Simulation summary

Task: estimate the GGA-PBEsol result for ScAuAl (P-62c, No. 190) (-1.6% (10-10) biaxial strain).
Answer: density of electronic states g(E) within roughly 0.4 eV on either side of the Fermi level 0.428 states/eV per atom and mean in-plane normal stress in the tension-positive convention -2.977 GPa

Q: What does MACE-MPA-0 (machine-learned potential) give for HfPdAuAl (F-43m, No. 216)?
A: The formation energy from the elements is -0.68 eV per atom.

Task: estimate the HISS result for monoclinic BaBiO3 (C2/m, No. 12) (pressure: 3 GPa).
Answer: volume per atom 15.8 Å³ per atom
Experiment gives BaBiO3 (C2/m) at ambient pressure a volume of 16.51 Å³/atom (diffraction).

Task: estimate the MACE-MPA-0 (machine-learned potential) result for Ba2TaTiO6 (P4/mmm, No. 123).
Answer: Hill-averaged shear modulus G_H 86.65 GPa, Hill-averaged Young's modulus 216.8 GPa, elastic stiffness constant C11 292.2 GPa, elastic stiffness constant C12 99.24 GPa, elastic stiffness constant C13 87.53 GPa and elastic stiffness constant C33 199.8 GPa

Q: What does LDA give for RuCl2F6 (R-3, No. 148)?
A: The magnetization M is 0.22 μB per atom.

Q: What does r²SCAN+D3(BJ) give for C6H5FN2 (P-1) (at 1.5 GPa) (remark: doubtful)?
A: The m_h* (harmonic average over directions) is 4.223 mₑ.

Q: What does BLYP give for CoNi2Cu3Al6 (Pm) (+4.5% biaxial strain in the (001) plane)?
A: The density of electronic states g(E) within roughly 0.4 eV on either side of the Fermi level is 0.347 states/eV per atom and the largest atomic spin magnetic moment is 0.021 Bohr magnetons.

Task: estimate the GGA-PBEsol result for Al6NP4As (P3m1).
Answer: elastic stiffness constant C33 189.2 GPa, elastic stiffness constant C44 38.23 GPa, ν (Hill average) 0.320, empirical Vickers hardness estimate 5.596 GPa, aggregate compressional wave velocity V_P 7.172 km s⁻¹ and speed of sound (shear waves, polycrystal) 3.693 km s⁻¹

Task: estimate the r²SCAN result for Fe7Pt (P4/mmm, No. 123).
Answer: optical reflectivity at a wavelength of 589 nm 56.12 %, real refractive index (589 nm) 2.764, k at 589 nm 3.321, real refractive index (193 nm) 1.252 and k at 193 nm 1.700

Task: estimate the GGA-PBEsol result for Zr4NbN4 (I4/m, No. 87) (lattice fixed to that of Ti4NbN4).
Answer: bulk modulus B 511 GPa

Q: What does HSE give for BaGe3O4 (P-62c)?
A: The calculated direct band gap is 3.072 eV and the m_h* (harmonic average over directions) is 0.775 mₑ.

Q: What does r²SCAN give for K2Li4LuScSb4 (C2/m, No. 12)?
A: The volume per atom is 26.3 Å³ per atom.

Q: What does LDA give for ReNiSn (P-43m, No. 215) (pressure: 20 GPa)?
A: The density of electronic states g(E) within roughly 0.4 eV on either side of the Fermi level is 0.904 states/eV per atom and the largest atomic spin magnetic moment is 0.000 Bohr magnetons.

Q: What does GGA-PBEsol give for MoCo2NiSi5 (Cm, No. 8) (-0.5% [001] uniaxial strain)?
A: The density of electronic states g(E) within roughly 0.2 eV on either side of the Fermi level is 0.145 states/eV per atom, the E_strained − E_unstrained is 0.239 meV atom⁻¹ and the uniaxial stress (+ tensile, − compressive) is -1.149 GPa.

Q: What does HSE give for Ta2W6NbCr (Amm2, No. 38)?
A: The calculated energy gap is 0.00 eV.

Task: estimate the vdW-DF-cx result for zincblende VS.
Answer: magnetization M 1.15 μB per atom

Task: estimate the PET-OMAD-S (machine-learned potential) result for Na2Sb2SeS3 (R-3m, No. 166).
Answer: elastic Debye temperature θ_D 276.2 K

Task: estimate the r²SCAN+SOC result for SnPb2TeO4Br2 (Amm2, No. 38) (+2.4% (100) biaxial strain).
Answer: CBM effective mass 0.37 mₑ

Q: What does HSE give for Mn3AsCl2Br (Pm, No. 6)?
A: The magnetization M is 2.14 μB per atom.

Q: What does r²SCAN give for B2Al5P7 (R3m) (at 2 GPa)?
A: The CBM effective mass is 0.41 mₑ.

Task: estimate the rev-vdW-DF2 result for GeS (Amm2, No. 38) (lattice fixed to that of SnS).
Answer: strong optical absorption onset E_onset at 10 μm⁻¹ 1.415 eV, optical reflectivity at a wavelength of 589 nm 39.79 %, real refractive index (589 nm) 4.080, k at 589 nm 1.140, real refractive index (193 nm) 1.064 and k at 193 nm 1.954
Experiment gives unstrained GeS (Pnma) a refractive index of 3.5 (single crystal, 298 K, zero-frequency limit, electronic part only).

Q: What does MACE-MPA-0 (machine-learned potential) give for In8N3As4Sb (P3m1, No. 156)?
A: The formation energy from the elements is 0.08 eV per atom.

Task: estimate the GGA-PBEsol result for Sc2FeAlC (P4/mmm, No. 123) (pressure: 12 GPa).
Answer: density of electronic states g(E) within roughly 0.2 eV on either side of the Fermi level 0.511 states/eV per atom

Task: estimate the r²SCAN result for FeCoRuGe (P3m1, No. 156) (ordered P3m1 structure with 67% unlike-atom pairs).
Answer: density of electronic states g(E) within roughly 0.4 eV on either side of the Fermi level 0.276 states/eV per atom, spin polarization ratio near the Fermi energy 55.28 %, largest atomic spin magnetic moment 3.181 Bohr magnetons and ΔE relative to the P3m1 ordered structure (33% unlike pairs) 2.011 meV atom⁻¹